First-principles data

ThGa2 (space group No. 141), -0.8% biaxial strain parallel to (001); DFT-r2SCAN; calculated energy band gap 0.00 eV [measured: unstrained ThGa2 (Cc type, tetragonal, I41/amd): band gap = 0 eV (a metal, no gap)]
γ′-tetracobalt nitride, spin polarization neglected; r2SCAN+rVV10; N(E) within ~0.4 eV of E_F 2.123 states/eV per atom
MgMnPt4 (space group No. 140); DFT-PBE; magnetic moment 0.00 μ_B/atom
Co3Ni2Si10 (space group No. 12); DFT (LDA); volume per atom 12.3 Å³/atom
LaAgV2O6 (space group No. 123), under 8 GPa; optB88-vdW (remark: doubtful); spin polarisation in the vicinity of the Fermi level 15.78 %
TaNbMn4 (space group No. 38); DFT-PBE; length of lattice vector a 7.934 Å; b-axis length 4.822 Å; c lattice constant 8.323 Å
RbZrBr3 (space group No. 194); DFT-PBEsol; N(E) within ~0.2 eV of E_F 0.475 states/eV per atom
Ga2InP3 (space group No. 156), -1.5% biaxial strain parallel to (0001); DFT-r2SCAN; length of lattice vector a 3.898 Å; c lattice constant 9.810 Å; density 4.466 g/cm^3; average nearest-neighbour interatomic distance 2.377 Å; minimum first-shell distance around In 2.470 Å; distance from indium to the furthest atom in its first coordination sphere 2.544 Å
MgCdSn2O6 (space group R3); DFT-PBE (remark: without LO-TO splitting); highest phonon wavenumber at q = 0 (without LO–TO splitting) 589 cm-1
InFeNP (space group Pmm2), +3% biaxial strain in the (001) plane; PET-OMAD-S (machine-learned potential); E_strain 17.08 meV/atom; average in-plane stress (σ_xx + σ_yy)/2 (tensile > 0) 5.881 GPa
tetrataenite (NiFe), +1% biaxial strain parallel to (110); DFT-PBEsol; magnetic moment 1.57 μ_B/atom [measured: unstrained NiFe (alloy, Fm-3m): saturation moment per atom = 1.64 μB (magnetic induction)]
Pt (platinum), under 6 GPa; DFT-r2SCAN; volume per atom 15.0 Å³/atom [measured: Pt (Fm-3m) at ambient pressure: volume = 15.09 Å³/atom (diffraction)]
Ga2Al2SbPAs2 (space group No. 40); TPSS; electron band mass 0.15 m0
LaYAl2O6 (space group No. 121); SCAN (remark: doubtful); harmonic average of the effective mass of holes over crystal directions 1.116 m0
InBP2 (space group No. 160), +1.2% biaxial strain parallel to (0001); DFT-PBEsol; strain perpendicular to the (0001) plane -0.556 %
Ti2AlRuO6 (space group No. 146); rSCAN; magnetic moment 0.10 μ_B/atom
BiScSeTe2, sheet, +4.8% uniaxial strain along a shortest lattice vector; DFT-r2SCAN; E_vac − E_CBM 4.75 eV
Mg2GeTiO6 (space group No. 123); rigid-ion Morse (force field) (remark: without LO-TO splitting); highest phonon wavenumber at q = 0 (without LO–TO splitting) 825 cm-1
Mo2S3Se, sheet; DFT (LDA) (remark: doubtful); VBM depth below vacuum 6.26 eV
K2PbGeO4 (space group No. 5); DFT-PBEsol; length of lattice vector a 7.962 Å; b-axis length 7.380 Å; c lattice constant 5.952 Å; density 4.988 g/cm^3; average nearest-neighbour interatomic distance 2.077 Å; β angle of the conventional unit cell 126.5 °
Ga6PN5 (space group No. 157), +1% biaxial strain parallel to (0001); DFT-r2SCAN; mean clamped-ion dielectric constant 6.467
Ta2Nb3N5 (space group No. 166), under 5 GPa; DFT-PBEsol; volume per atom 10.4 Å³/atom
SmYFe6 (space group No. 160); DFT-PBE; volume per atom 15.5 Å³/atom
CoNi7Si4 (space group No. 164), under 5 GPa; MACE-MPA-0 (machine-learned potential); volume per atom 10.6 Å³/atom
MgCd4O5 (space group No. 82); DFT-PBE; harmonic average of the effective mass of holes over crystal directions 0.271 m0
alpha-manganese sulphate, ferromagnetic; PBE+U; largest local spin magnetic moment μ_spin 4.219 Bohr magnetons [measured: MnSO4 (Cmcm): ordered moment = 4.8 μB (for Mn, 4.2 K, neutron powder diffraction)]
LiSbO2 (space group No. 156), under 2 GPa; r2SCAN+rVV10 (remark: doubtful: it relaxed to a cell whose proportions differ from the given one's by over 8%); electron band mass 0.89 m0
InAlO3 (space group No. 160), -2% biaxial strain parallel to (11-20); AM05; E_strain 8.166 meV/atom; average in-plane stress (σ_xx + σ_yy)/2 (tensile > 0) -5.819 GPa
VWN2 (space group No. 31), +4.5% biaxial (001) strain at constant perpendicular cell length; PET-OMat-S (machine-learned potential); E_strain 60.37 meV/atom; average in-plane stress (σ_xx + σ_yy)/2 (tensile > 0) 17.10 GPa
Ga2PAs (space group P3m1), +1.6% biaxial strain in the (0001) plane; MACE-MPA-0+D3(BJ) (machine-learned potential); volume per atom 22.2 Å³/atom
Rb4CdAsP (space group No. 160); DFT-r2SCAN; volume per atom 41.9 Å³/atom
YAlN2 (space group No. 156); PBE0; calculated energy band gap 3.61 eV